According to rev-vdW-DF2, Hf2SnSrO6 (P4/mmm) (remark: doubtful) has a CBM effective mass of 0.88 m0.
According to HSE06, RuB (P-6m2) has an electronic density of states near the Fermi level (within about 0.2 eV) of 0.200 states/eV per atom and an average Fermi velocity of 8.819 10⁵ m/s.
According to PBEsol, Al2Fe3 (Fdd2) has a distance from aluminum to the furthest atom in its first coordination sphere of 3.015 Å.
According to r2SCAN, Ir7Ta (Fm-3m) has a heat of formation of -0.32 eV/atom.
At the r2SCAN+rVV10 level, FeCaSrBaO6 (P4/nmm) (remark: doubtful: it includes the strain energy of another functional's geometry) shows a heat of formation of -2.45 eV/atom.
At the vdW-DF2 level, NiPSiO (Pmc21) (with the lattice vectors of MnPSiO) shows a calculated bandgap energy of 0.00 eV.
According to PBEsol, LaAuAg (I4mm) (on the lattice of HfAuAg) has an average nearest-neighbor distance of 2.804 Å and a mean distance d_avg of the 10 nearest atoms from the La site of 2.900 Å.
At the r2SCAN level, CrTi6Sb2 (Amm2) (at a pressure of 3 GPa) (remark: doubtful: the average over energy may be far from the value at the Fermi level itself, and can even change the other way) shows an electronic density of states near the Fermi level (within about 0.2 eV) of 0.993 states/eV per atom.
According to PET-MAD-S 1.6 (machine-learned potential), AlSc4YN6 (P2/m) has a heat of formation of -1.95 eV/atom.
At the PBEsol level, Ni2PdPtFe4 (Cmmm) (at a pressure of 2.5 GPa) shows a distance from platinum to the furthest atom in its first coordination sphere of 2.605 Å and a volume change of -1.125 %.
At the r2SCAN level, WTi4C2N3 (R3m) (remark: doubtful: it includes the strain energy of another functional's geometry) shows a heat of formation of -1.21 eV/atom.
At the EV93 level, a nanosheet of GdI3 shows an ionization potential (IP) of 5.48 eV.
According to AFQMC, AlNa2H5 (P4/mmm) has a cohesion energy of 2.407 eV/atom.
According to HSE06, YLaRb2Te4 (P2/m) (remark: doubtful) has a CBM effective mass of 0.50 m0.
According to r2SCAN, PtTbP (F-43m) has a frequency of the lowest Γ-point optical mode (negative values denote imaginary frequencies) of 117.1 cm^-1.
At the PBEsol level, IrPtBa2Sb2 (P-6m2) shows a frequency of the lowest Γ-point optical mode (negative values denote imaginary frequencies) of 39.07 cm^-1.
At the r2SCAN level, ZnCu2GeSe4 (Pmn21) ((100) biaxial strain, ε = -1.6%) shows an atomic volume of 21.4 Å^3/atom. Experimentally, unstrained ZnCu2GeSe4 (I-42m) has a volume of 21.73 Å³/atom (diffraction).
According to HSE06, Bi3Ba6O2 (I4/mmm) has a heat of formation of -1.62 eV/atom.
At the r2SCAN level, IrW4Ti5 (P4/mmm) (remark: without LO-TO splitting) shows a highest phonon wavenumber at q = 0 (without LO–TO splitting) of 322 cm^-1.
According to PBEsol+DMFT, BaPtNiAl5 (Imm2) has a largest long-lived d-shell local moment in the paramagnetic state of 0.021 Bohr magnetons, a largest instantaneous d-shell magnetic moment of 0.939 Bohr magnetons and a quasiparticle mass enhancement of 1.026.
According to HSE06, CuZn3S4 (P-43m) (remark: doubtful: the average over energy may be far from the value at the Fermi level itself, and can even change the other way) has an electronic density of states near the Fermi level (within about 0.2 eV) of 0.424 states/eV per atom.
According to r2SCAN+SOC, NaCrSe2 (P-3m1) (at 4.5 GPa) has a magnetic moment per atom of 0.75 μB per atom. In the lab, NaCrSe2 (R-3m) at ambient pressure shows a saturation moment per atom of 0.75 μB (single crystal, in a saturating field, 2 K, SQUID magnetometry).
According to mBEEF, Al3GaPt4La2 (P-4m2) has a heat of formation of -1.23 eV/atom.
At the r2SCAN level, Ga4Au3PdY2 (P-4m2) shows an atomic volume of 19.2 Å^3/atom.